First-principles data

Compound	Symmetry	Case	Functional	Remark	Volume per atom [Å^3/atom]	expt.
triclinic CH7F5N6O2S	P-1	1 GPa	rVV10	-	9.2	CH7F5N6O2S (P-1) at ambient pressure: volume 10.11 Å³/atom (293 K, diffraction)
cubic WNiCoCu	F-43m	-	r²SCAN	doubtful	12.2	-
trigonal rhenium ditelluride (ReTe2)	P-3m1	-	r2SCAN+rVV10	-	25.8	-
IrRhGe4	P4/mmm	-	SCAN	-	16.7	-
Pb2Hg2SSe3	R3m	-	GGA-PBEsol	-	32.0	-
γ-MoC	P-6m2	-	LDA	-	10.0	-
rhombohedral PAt3	R-3	-	PET-MAD-S 1.6+D3(BJ) (machine-learned potential)	doubtful: it relaxed to a cell whose proportions differ from the given one's by over 8%	42.3	-
triclinic C8H6N2O2S4	P-1	1 GPa	HSE06+D3	-	11.8	C8H6N2O2S4 (P-1) at ambient pressure: volume 12.81 Å³/atom (298 K, diffraction)
cubic bismuth monotelluride (BiTe)	Fm-3m	(001) plane strained biaxially by -0.75%	GGA-PBEsol	-	32.1	unstrained BiTe (Fm-3m): volume 33.85 Å³/atom (diffraction)
tetragonal Fe7Co3PdNi3	P4mm	-	PET-OMat-S (machine-learned potential)	-	11.7	-
hexagonal CdAg3	P63/mmc	-	r²SCAN	-	18.0	-
monoclinic PbSn2HgS4	P2/m	-	r²SCAN	-	24.1	-
monoclinic HfTa2TiO8	P2/m	-	PET-OMat-S (machine-learned potential)	-	12.0	-
tetragonal VNb7	P4/mmm	-	PET-OMat-S (machine-learned potential)	-	17.7	-
cubic CrCo2Sn	Fm-3m	-	MACE-MPA-0 (machine-learned potential)	-	13.3	-
SrNb2O6	P-31m	-2.4% biaxial strain in the (0001) plane	HSE	-	14.0	unstrained SrNb2O6 (P21/c): volume 13.18 Å³/atom (diffraction)